## Ni (Fm-3m)
PBEsol results
stiffness matrix element C12: 183.2 GPa
stiffness matrix element C44: 148.8 GPa
largest local spin magnetic moment μ_spin: 0.653 μ_B
experiment: C12 147.3 GPa (cubic, single crystal, 298 K), C44 124.7 GPa (single crystal, 293 K, adiabatic), ordered moment 0.6 μB (fcc, for Ni, 0 K, neutron diffraction)

## L12 Ni3Fe (No. 221)
PBEsol results
stiffness matrix element C12: 180.0 GPa
stiffness matrix element C44: 148.0 GPa
largest local spin magnetic moment μ_spin: 2.816 μ_B
Poisson's ratio from the Hill-averaged bulk and shear moduli: 0.293
longitudinal sound velocity v_l (polycrystalline): 6.410 km/s
v_t (polycrystal): 3.471 km/s
experiment: C12 148 GPa (298 K), C44 124 GPa (298 K), ordered moment 2.97 μB (for Fe, neutron diffraction)

## bcc Fe (Im-3m)
PBE results
stiffness matrix element C12: 152.6 GPa
stiffness matrix element C44: 98.02 GPa
largest local spin magnetic moment μ_spin: 2.160 μ_B
Poisson's ratio from the Hill-averaged bulk and shear moduli: 0.313
longitudinal sound velocity v_l (polycrystalline): 6.147 km/s
v_t (polycrystal): 3.207 km/s
experiment: C12 135 GPa (α, single crystal, 298 K), C44 116 GPa (α (ferrite), single crystal), ordered moment 2.2 μB (for Fe, by neutron scattering), Poisson's ratio 0.29 (Armco iron), longitudinal speed of sound 5900 m/s (298 K), transverse speed of sound 3.11 km/s (polycrystal, 300 K)

## cubic MnCo (No. 221)
PBE results
stiffness matrix element C12: 145.6 GPa
stiffness matrix element C44: 128.4 GPa
largest local spin magnetic moment μ_spin: 2.845 μ_B
Poisson's ratio from the Hill-averaged bulk and shear moduli: 0.275
longitudinal sound velocity v_l (polycrystalline): 6.397 km/s
v_t (polycrystal): 3.563 km/s

## cubic VFe (No. 221), with the lattice vectors of VRu
LDA results
stiffness matrix element C12: 84.65 GPa
stiffness matrix element C44: 46.92 GPa
largest local spin magnetic moment μ_spin: 1.195 μ_B
experiment: unstrained VFe (Pm-3m): ordered moment 0.91 μB (for Fe, ordered alloy, average Fe moment)

## Pd (palladium)
PBE results
remark: doubtful
stiffness matrix element C12: 153.0 GPa
experiment: C12 176.1 GPa (0 K, low-temperature limit)

## tetragonal CuZnO2 (No. 115)
PBEsol results
stiffness matrix element C12: 89.74 GPa
stiffness matrix element C13: 140.1 GPa
stiffness matrix element C33: 185.8 GPa
stiffness matrix element C44: 47.72 GPa
largest local spin magnetic moment μ_spin: 0.460 μ_B
Poisson's ratio from the Hill-averaged bulk and shear moduli: 0.407

## cubic FeMo (No. 221)
PBE results
stiffness matrix element C12: 194.6 GPa
stiffness matrix element C44: 101.0 GPa
largest local spin magnetic moment μ_spin: 1.959 μ_B
Poisson's ratio from the Hill-averaged bulk and shear moduli: 0.364
longitudinal sound velocity v_l (polycrystalline): 5.726 km/s
v_t (polycrystal): 2.649 km/s